Computed values

| crystal | space group | system | method | remark | result | experiment |
|---|---|---|---|---|---|---|
| tetragonal Fe1 Li1 O2 | I4_1/amd, No. 141 | - | PBEsol | - | formation energy -1.61 eV per atom | Fe1 Li1 O2 (cubic, Fm-3m): formation enthalpy -769 kJ/mol (298 K) |
| rhombohedral V2O3 | - | [11-20] axis strained uniaxially by +2% | PBEsol | - | net magnetic moment 0.44 μB per atom | - |
| monoclinic Co1 Pd1 Pt2 Si4 | Pm, No. 6 | - | LDA | doubtful: the average over energy may be far from the value at the Fermi level itself, and can even change the other way | density of states within about 0.2 eV of the Fermi level 0.254 states/eV per atom | - |
| triclinic C3 S8 | P-1, No. 2 | pressurized to 1.5 GPa | optPBE-vdW | - | volume 19.7 Å³ per atom | C3 S8 (P-1) at ambient pressure: volume 20.98 Å³/atom (diffraction) |
| cubic Co1 V3 | Pm-3n, No. 223 | [110] axis strained uniaxially by +1% | HSE03 | - | volume 12.2 Å³ per atom | - |
| orthorhombic Hg1 In1 Pd1 Pt1 | Pmmm, No. 47 | pressurized to 12 GPa | PBEsol+DMFT | - | calculated band gap 0.00 eV | - |
| LaC2 | Fm-3m | - | PBEsol | - | formation energy 1.89 eV per atom | LaC2 (I4/mmm): formation enthalpy -17 kcal/mol (298 K) |
| monoclinic Au5 Co1 Fe3 Ni1 | Pm, No. 6 | - | PBEsol | - | volume 14.2 Å³ per atom | - |
| Eu4Sb2O | I4/mmm | - | PBEsol | - | lattice constant a 4.766 Å; lattice constant c 16.49 Å; density 7.692 g/cm³; mean distance to the nearest neighbour 2.724 Å; shortest distance from O to its first shell of neighbours 2.383 Å; longest distance from O to its first shell of neighbours 2.383 Å | a = 4.919, c = 17.124 Å |
| tetragonal B1 Ca1 Li1 N2 | I-4m2, No. 119 | - | PBEsol | - | mean electron effective mass 0.54 electron masses | - |
| cubic Pb3 Sr1 | Pm-3m, No. 221 | - | GW (G0W0@PBE) | doubtful | density of states within about 0.2 eV of the Fermi level 0.466 states/eV per atom; mean Fermi velocity 3.892 10⁵ m/s | - |
| hexagonal Pd2Si | - | - | r2SCAN | - | lattice constant a 6.477 Å; lattice constant c 3.506 Å; density 9.421 g/cm³; mean distance to the nearest neighbour 2.462 Å | a = 6.493 Å (Fe2P type), density 9.59 g/cm³ |
| triclinic B3 C1 Co2 Gd2 | P1, No. 1 | - | MACE-MPA-0 (machine-learned potential) | - | volume 13.1 Å³ per atom | - |
| orthorhombic Cu1 Pd2 Sn1 | Pmma, No. 51 | - | PET-MAD-S 1.6 (machine-learned potential) | - | bulk modulus 126 GPa | - |
| tetragonal Pt6 Re1 Zn1 | P4/mmm, No. 123 | - | r2SCAN | - | calculated band gap 0.00 eV | - |
| monoclinic Ba1 F6 Se1 | C2, No. 5 | fixed BaSF6 cell | PBEsol | - | calculated band gap 4.61 eV | - |
| monoclinic Hg1 Pb2 S5 Sn2 | Cm, No. 8 | under biaxial strain of +1% in the (001) plane | PBEsol | - | mean electron effective mass 0.27 electron masses | - |
| cubic Au2 Gd1 Pb1 | Fm-3m, No. 225 | - | PET-OMat-S (machine-learned potential) | - | shear modulus (Hill average) 15.41 GPa; Young's modulus (Hill average) 43.38 GPa; elastic constant C11 84.01 GPa; elastic constant C12 75.37 GPa; elastic constant C44 33.40 GPa; Poisson's ratio (Hill average) 0.408 | - |
| Sn5HgSe6 | C2/m | - | AM05 | - | density of states within about 0.4 eV of the Fermi level 0.309 states/eV per atom | - |
| rocksalt HgSe | - | - | SevenNet-l3i5 (machine-learned potential) | - | volume 24.6 Å³ per atom | HgSe (F-43m): volume 28.15 Å³/atom (diffraction) |
| orthorhombic Mo1 Ta5 | Cmmm, No. 65 | - | r2SCAN | - | volume 17.7 Å³ per atom | - |
| orthorhombic C5 Si3 W2 | Imm2, No. 44 | - | MACE-MPA-0 (machine-learned potential) | without LO-TO splitting | highest zone-center phonon frequency 663 cm⁻¹ | - |
| tetragonal C2 Mo1 Si1 | P-4m2, No. 115 | pressurized to 7.5 GPa | AM05 | - | density of states within about 0.2 eV of the Fermi level 0.660 states/eV per atom; mean Fermi velocity 3.997 10⁵ m/s | - |
| Rh4Ga3Ge | R3 | - | MACE-MPA-0 (machine-learned potential) | - | shear modulus (Hill average) 71.40 GPa; Young's modulus (Hill average) 186.3 GPa; elastic constant C11 252.8 GPa; elastic constant C12 106.3 GPa; elastic constant C13 109.4 GPa; elastic constant C33 275.3 GPa | - |